DFT results

MgAg3Zn3, film with its surfaces parallel to the (0001) planes, approximately 9 Å thick, indexed in the ordered unit cell, with Au on the outermost Ag sites
functional: r²SCAN
work function φ: 4.5 eV

KLi2Sb (Pmmn), (010) surface, 14.0 Å film
functional: GW (G0W0@r2SCAN)
calculated bandgap: 2.3 eV

monoclinic In5AlP5As (Pm), neutral aluminum on the indium site (Al_In) (site 5 of 5), supercell of 24 atoms
functional: revM11
calculated widest DOS gap near the Fermi level EF: 5.883 eV
calculated gap between the highest occupied and lowest unoccupied levels: 5.883 eV

orthorhombic CrFeIr6 (Pmma)
functional: r²SCAN
remark: not the ground state
electronic DOS in a window of about ±0.4 eV centered on the Fermi energy: 0.799 states/eV per atom
spin polarization near the Fermi level: 34.88 %
highest spin magnetic moment among all atomic sites: 3.241 μB

hexagonal V2AlN (P63/mmc)
functional: PET-OMat-S (machine-learned potential)
elastic stiffness coefficient c44: 119.8 GPa
Hill-averaged Poisson ratio: 0.228
longitudinal wave velocity of the polycrystalline aggregate: 7.816 km/s
polycrystalline transverse sound velocity: 4.640 km/s
θD from elastic constants: 671.8 K

cubic Be3HgS4 (P-43m)
functional: r2SCAN+rVV10
direction-averaged hole mass mh (harmonic mean): 0.538 m₀

monoclinic Pt3Si, substitutional antimony impurity at the silicon site (Sb_Si), substitution level 1/8
functional: HSE06
substitution energy E_sub: 1.8 eV

cubic MgLaCuZn (F-43m), neutral zinc on the magnesium site (Zn_Mg), 32-atom cell, chemical potentials of the pure elements
functional: LDA
remark: doubtful: it includes the strain energy of another functional's geometry
defect formation enthalpy ΔHf: 0.5 eV

orthorhombic ordered Mg0.25Zn0.75O (Cmcm), (010) surface, 7.8 Å thick
functional: PBEsol
calculated bandgap: 0.5 eV
measured: Mg0.25Zn0.75O (alloy, P63mc): band gap = 3.83 eV (film, optical absorption)

orthorhombic Cu3BiS4 (Pmn21), (110) surface, 9.9 Å thick
functional: r²SCAN
average distance from each atom to its closest neighbor: 2.269 Å
height difference between the highest and lowest nuclei in the film: 9.507 Å
separation of the closest pair of atoms: 2.155 Å

BiIn2SbTe6 (Pm), sheet, 2 layers
functional: r2SCAN+D3(BJ)
remark: doubtful
ionisation energy: 4.8 eV

tetragonal Ti3B2 (P4/mbm), neutral vacant boron site (Va_B), supercell of 30 atoms
functional: r²SCAN
electronic DOS in a window of about ±0.4 eV centered on the Fermi energy: 0.981 states/eV per atom

rhombohedral ScZn2SbO6 (R3), neutral vacant zinc site (Va_Zn) (site 2 of 2), 40-atom cell, chemical potentials of the pure elements
functional: r2SCAN+D3(BJ)-ATM
defect formation enthalpy ΔHf: 6.2 eV

TaV2N3 (R32)
functional: HSE06
E_f: -1.3 eV per atom

monoclinic RbO2F2 (C2/m), (010) surface, 4.4 Å thick
functional: PBEsol
remark: doubtful: the cells may differ in a second way, such as a distortion that only some of them made, so their differences needn't come from the stated change
work function φ: 5.6 eV

tetragonal YRu2Ga2B (P4/mmm), substitutional platinum impurity at the ruthenium site (Pt_Ru), substitution level 1/8
functional: PBEsol
substitution energy E_sub: -0.1 eV

Ni3Sn7 (Im-3m), neutral Sn-on-Ni antisite, 40-atom cell
functional: HSE06
remark: doubtful
electronic DOS in a window of about ±0.4 eV centered on the Fermi energy: 0.368 states/eV per atom

tetragonal RuCo2CuAl4 (P4/mmm), neutral vacant cobalt site (Va_Co) (site 1 of 2), supercell of 32 atoms
functional: HSE06
electronic DOS in a window of about ±0.4 eV centered on the Fermi energy: 0.160 states/eV per atom

tetragonal BaMgBiF (P4/nmm), (100) surface, 11.6 Å thick
functional: PBEsol
E_vac − E_CBM: 2.6 eV

hexagonal CaZn (P63/mmc)
functional: LDA
electronic DOS in a window of about ±0.4 eV centered on the Fermi energy: 0.776 states/eV per atom

orthorhombic La2STe2 (Cmc21), (110) surface, 8.7 Å thick
functional: vdW-DF3-opt1
E_vac − E_CBM: 4.0 eV

tetragonal CaRu2As2 (I4/mmm), (100) surface, 4.2 Å thick
functional: r²SCAN
specific surface energy: 1.5 J m-2

orthorhombic Pt2NiCu5 (Pmmm), neutral vacant copper site (Va_Cu) (site 4 of 4), supercell of 32 atoms
functional: vdW-DF-cx
electronic DOS in a window of about ±0.4 eV centered on the Fermi energy: 0.945 states/eV per atom

monoclinic CaH2PbO2Br2 (Cm), (010) surface, 7.8 Å thick
functional: r2SCAN+rVV10
ionisation energy: 6.2 eV